{"formula": "K3TaNbSbO9", "sg": "Amm2, No. 38", "xc": "DFT-PBEsol", "calculated band gap [eV]": 2.3}
{"formula": "GaAlAs2", "sg": "Pmn21, No. 31", "case": "(110) surface, 7.2 Å thick", "xc": "HSE06@PBE", "calculated band gap [eV]": 1.1}
{"formula": "AuGaAl", "sg": "R-3m, No. 166", "case": "(11-20) surface, 6.4 Å thick", "xc": "DFT-PBEsol", "calculated band gap [eV]": 0.0}
{"formula": "Co2CuAl", "sg": "C2/c, No. 15", "case": "(001) surface, 8.3 Å thick", "xc": "optB86b-vdW", "calculated band gap [eV]": 0.0}
{"formula": "paratellurite (tellurium(IV) oxide)", "case": "(001) surface, 9.3 Å thick", "xc": "hybrid DFT (HSE06)", "calculated band gap [eV]": 3.7, "experiment": "bulk TeO2 (P41212): band gap 3.58 eV (powder, 295 K, diffuse reflectance)"}
{"formula": "NaGe2N3", "sg": "Cmc21", "xc": "HSE06@PBE", "calculated band gap [eV]": 3.6}
{"formula": "beta-NaFeO2-type lithium selenoindate", "xc": "PBE0@PBE", "calculated band gap [eV]": 3.1, "experiment": "band gap 2.8 eV (295 K, optical absorption)"}
{"formula": "InGaAlP3", "sg": "P3m1", "case": "(11-20) surface, 5.9 Å film", "xc": "DFT-PBEsol", "calculated band gap [eV]": 0.5}
{"formula": "wurtzite boron nitride", "case": "(11-20) surface, 7.6 Å thick", "xc": "HSE06@PBE", "calculated band gap [eV]": 5.5, "experiment": "bulk BN (adamantine): band gap 6.5 eV (300 K)"}
{"formula": "orthorhombic ZnGeN2", "sg": "Pna21", "xc": "DFT-PBEsol", "calculated band gap [eV]": 1.7, "experiment": "band gap 3.4 eV (photoluminescence)"}
{"formula": "Ge4SSeTe2", "sg": "Pm", "case": "sheet, 2 layers", "xc": "DFT (r2SCAN)", "calculated band gap [eV]": 0.3}
{"formula": "tungsten digermanide", "sg": "I4/mmm, No. 139", "case": "(001) surface, 16.4 Å thick", "xc": "DFT (r2SCAN)", "calculated band gap [eV]": 0.0}
{"formula": "BiIr2NbS8", "sg": "Pmn21, No. 31", "case": "2D form, 2L", "xc": "hybrid DFT (HSE06)", "calculated band gap [eV]": 0.6}
{"formula": "3R-moly disulfide", "sg": "R3m, No. 160", "case": "2D form, 4L", "xc": "r2SCAN+rVV10", "calculated band gap [eV]": 1.0}
{"formula": "ZnSb2", "sg": "Pa-3", "case": "(001) surface, 6.6 Å film", "xc": "DFT (LDA)", "calculated band gap [eV]": 0.0}
{"formula": "GaAl2As3", "case": "(010) film, about 12 Å thick ({110} on the underlying cubic axes)", "xc": "DFT-PBE", "calculated band gap [eV]": 1.1}